Calculated properties

* C2H8N6NiS2 [No. 14], at p = 1 GPa: r²SCAN+rVV10 cell volume per atom 9 Å3/atom [experimental value: C2H8N6NiS2 (P21/c) at ambient pressure: volume = 10.35 Å³/atom (293 K, diffraction)]
* CoNiCl6 [P-31m]: rev-vdW-DF2 cell volume per atom 21 Å3/atom
* LiTiIrSi [No. 216]: PBEsol cell volume per atom 13 Å3/atom
* Sc3GeN [No. 221], at p = 12 GPa: r2SCAN cell volume per atom 15 Å3/atom
* C26H12Cl4GaSe14 [No. 11]: r²SCAN+D3(BJ) cell volume per atom 17 Å3/atom
* HfTiZr2O2 [P1]: r2SCAN cell volume per atom 15 Å3/atom
* V4Al23 [No. 194]: r²SCAN+rVV10 cell volume per atom 16 Å3/atom
* Sn5Mg2Se3Te4 [No. 44]: PET-OMAD-S (machine-learned potential) cell volume per atom 28 Å3/atom
* BaRh3Zn2 [No. 191]: PBEsol cell volume per atom 18 Å3/atom
* BaP2HfO6 [No. 148]: r2SCAN cell volume per atom 15 Å3/atom
* anti-CdCl2-type Cs2O, ε_biax = -1.5% in the (0001) plane: r²SCAN+D3(BJ) cell volume per atom 32 Å3/atom [experimental value: unstrained Cs2O (R-3m): volume = 33.10 Å³/atom (diffraction)]
* ordered Ga0.625Al0.375Sb [No. 38]: PET-OMAD-S (machine-learned potential) cell volume per atom 29 Å3/atom
* MgTaPtAu [No. 123]: PBEsol cell volume per atom 16 Å3/atom
* ZnHg2S3 [Cc]: Stillinger-Weber (force field) cell volume per atom 23 Å3/atom
* Pd7In [No. 139], ε_[001] = -3%, uniaxial: PBEsol cell volume per atom 15 Å3/atom
* Ga8Bi4As3Sb [P3m1]: PBEsol cell volume per atom 28 Å3/atom